Calculated properties

Within DFT-r2SCAN, MnCr2O4 (F-43m, #216) is found to have a maximum local spin moment of 3.935 μB.
Within PET-OMat-S+D3(BJ) (machine-learned potential), ordered W0.5Mo0.5STe (P-6m2, #187) (+3% isotropic strain within the (0001) plane) is found to have an E(ε) − E(0) of 23.02 meV/atom and a mean in-plane normal stress in the tension-positive convention of 5.750 GPa.
HfW2TiO8 (P2/m) was studied in PET-OMat-S (machine-learned potential) (remark: doubtful: it relaxed to a cell whose proportions differ from the given one's by over 8%), where its lowest optical phonon frequency at Γ (imaginary shown as negative) equals -313.2 cm^-1.
Within DFT-r2SCAN, Tl4V2O7 (P-3m1, #164) is found to have a magnetization M of 0.0 μ_B/atom.
Within RPBE+SOC, CuAu-I-type GaSb0.5As0.5 (+0.5% isotropic strain within the (001) plane) is found to have a calculated electronic band gap of 0.0 eV. Experimentally, unstrained GaSb0.5As0.5 (alloy, F-43m) has a band gap of 0.81 eV.
Within revPBE, TaNi3 (Fm-3m, #225) is found to have a mean atomic volume of 13 A^3/atom. Experiment gives TaNi3 (Pmmn) a volume of 12.34 Å³/atom (diffraction).
ordered Ca0.5Sr0.5O2 (I422, #97) (-1.5% [001] uniaxial strain) was studied in DFT-PBEsol, where its a-axis lattice constant equals 4.862 Å, its cell length c equals 6.212 Å, its calculated density equals 4.336 g/cc, its average distance from each atom to its closest neighbor equals 1.827 Å, its shortest bond length from O to its first coordination sphere equals 1.484 Å and its longest O–neighbour distance in the first coordination sphere equals 1.484 Å.
ordered In0.5Ga0.5Se (R3m, #160) was studied in PBE+D3(BJ), where its lowest optical phonon frequency at Γ (imaginary shown as negative) equals 48.12 cm^-1.
ordered Si0.5Ge0.5 (R3, #146) was studied in Tersoff (force field) (remark: doubtful: it relaxed to a cell whose proportions differ from the given one's by over 8%), where its G_VRH equals 46.00 GPa, its VRH-averaged elastic modulus E equals 117.7 GPa, its elastic tensor component C11 equals 147.7 GPa, its elastic tensor component C12 equals 58.46 GPa, its elastic tensor component C13 equals 43.95 GPa and its elastic tensor component C33 equals 220.4 GPa.
ferrite (Fe) was studied in DFT-r2SCAN, where its electronic DOS in a window of about ±0.2 eV centered on the Fermi energy equals 0.737 states/eV per atom, its average band velocity magnitude at EF equals 4.499 10⁵ m/s, its spin polarization ratio near the Fermi energy equals -66.69 % and its maximum local spin moment equals 2.806 μB. Measurements on Fe (Im-3m) find an ordered moment of 2.22 μB (bcc, for Fe, polarised neutron diffraction).
TiHf (Pmm2) (on the lattice of TiNb) was studied in DFT-PBEsol, where its calculated electronic band gap equals 0.0 eV.
Within SevenNet-l3i5 (machine-learned potential), NbP (P-6m2, #187) is found to have a bulk elastic modulus of 186 GPa. Experiment gives NbP (I41md) a bulk modulus of 207 GPa (synchrotron XRD in a diamond anvil cell).
4H-Ag (P6_3/mmc, #194) (initial symmetry P63/mmc) was studied in EAM (force field), where its G_VRH equals 29.77 GPa, its VRH-averaged elastic modulus E equals 81.53 GPa, its energy relative to the face-centred cubic (fcc) structure equals 0.74 meV/atom, its polycrystalline Poisson's ratio ν (Hill average) equals 0.369, its polycrystalline longitudinal sound velocity equals 3.711 km/s and its transverse elastic wave velocity in the polycrystal equals 1.689 km/s. In experiments on Ag (Fm-3m), the shear modulus is 28 GPa (single crystal), the Young's modulus is 82.5 GPa (293 K, isotropic value from measured elastic constants), the Poisson's ratio is 0.367 (293 K, isotropic aggregate), the longitudinal speed of sound is 3.65 km/s (polycrystal, 295 K) and the transverse speed of sound is 1.61 km/s (isotropic).
AlBAs2 (R3m, #160) (-1.5% [0001] uniaxial strain) was studied in DFT (LDA), where its E(ε) − E(0) equals 2.758 meV/atom and its uniaxial stress σ (positive in tension) equals -3.299 GPa.
Within LAK, Co3Pd3Ni2 (Pmm2, #25) is found to have a magnetization M of 1.1 μ_B/atom.
Within PBE+U, V3Mn3O8 (R-3m, #166) is found to have an E_form of -2.3 eV per atom.
Within GLLB-SC, a sheet of WSSe (+0.5% biaxial strain in its plane) is found to have a calculated electronic band gap of 2.3 eV.
Ce2TiAlO6 (P4/mmm, #123) was studied in DFT-PBE (remark: doubtful: it includes the strain energy of another functional's geometry), where its E_form equals -3.1 eV per atom.
HfWMo2N4 (P3m1, #156) (external pressure of 7.5 GPa) was studied in DFT-r2SCAN, where its mean atomic volume equals 10 A^3/atom.
InAuO (Cmme, #67) was studied in PBE+D3(BJ), where its mean atomic volume equals 20 A^3/atom.
TaPtS4 (P2/m, #10) was studied in r2SCAN+D3(BJ), where its a-axis lattice constant equals 5.663 Å, its unit-cell parameter b equals 3.508 Å, its cell length c equals 5.999 Å, its calculated density equals 7.025 g/cc, its average distance from each atom to its closest neighbor equals 2.422 Å and its ∠(a, c) of the conventional cell equals 90.29 deg.
CoPdGe2 (P2_1, #4) was studied in DFT-r2SCAN, where its calculated electronic band gap equals 0.0 eV.
Within EAM (force field), Ta2WMo2 (Fmmm, #69) (-1.6% [001] uniaxial strain) is found to have a mean atomic volume of 16 A^3/atom.
Within DFT-PBE, Pt3Cd3SnSb (Pm, #6) (-2% isotropic strain within the (100) plane) (remark: doubtful) is found to have an electronic DOS in a window of about ±0.2 eV centered on the Fermi energy of 0.280 states/eV per atom.